DFT results

1. SnCu2BaS4 (P3_121): DFT-r2SCAN calculated least direct gap 0.76 eV, calculated band gap with spin-orbit coupling 0.74 eV; vs observed: band gap 1.88 eV (UV-vis diffuse reflectance), band gap 1.96 eV (powder)
2. VB2F8 (C2/m): DFT-HSE06 electronic permittivity 1.92, refractive index 1.39, birefringence 0.058, reflectance below the gap 0.026, electronic polarisability 7.08 Å³ per formula unit
3. ZrAg2TeO6 (R-3), at 300 K: DFT-r2SCAN median free path (heat carriers) 7.6 nm, median speed (heat carriers) 2.7 km/s, median lifetime (heat carriers) 3.4 ps
4. EuAl3B4O12 (C2): DFT-r2SCAN (remark: without LO-TO splitting) top optical phonon 1374 cm-1
5. IrSiSe (P2_1/c): DFT-r2SCAN (remark: without LO-TO splitting) top optical phonon 510 cm-1
6. Cu2As2O7 (C2/c): r²SCAN and HSE06 highest polar longitudinal frequency 981 cm-1
7. Gd3WO6(BO3) (P63): DFT-r2SCAN vibrational free energy (50 K) 75 meV/atom, vibrational free energy (100 K) 73 meV/atom, vibrational free energy (200 K) 63 meV/atom, vibrational free energy (298 K) 46 meV/atom, vibrational free energy (600 K) -41 meV/atom, vibrational free energy (1000 K) -210 meV/atom
8. NiMgSiO4 olivine: r²SCAN+U and HSE06 highest polar longitudinal frequency 1061 cm-1
9. black P (Cmce), positive charge carriers (holes): HSE06+SOC Seebeck coefficient at 600 K (doping 1e+18 per cm³) 353 μV/K, Seebeck coefficient at 600 K (doping 1e+19 per cm³) 244 μV/K, Seebeck coefficient at 600 K (doping 1e+20 per cm³) 90 μV/K
10. CuAsO4 (C2/m): r²SCAN+rVV10 highest phonon frequency 755 cm-1, highest longitudinal phonon frequency at gamma 752 cm-1, mean phonon frequency 436 cm-1, Debye temperature of the mean phonon frequency 837 K, widest phonon gap 0 cm-1, zero point energy 81.1 meV/atom
11. VTi2O5 (C2/c): r²SCAN+U rms displacement along one axis at 298 K (Ti) 0.065 Å, rms displacement along one axis at 298 K (V) 0.062 Å, rms displacement along one axis at 298 K (O) 0.073 Å
12. LaAl12O19 (P63mc): DFT-r2SCAN (remark: has imaginary modes; without LO-TO splitting) top optical phonon 815 cm-1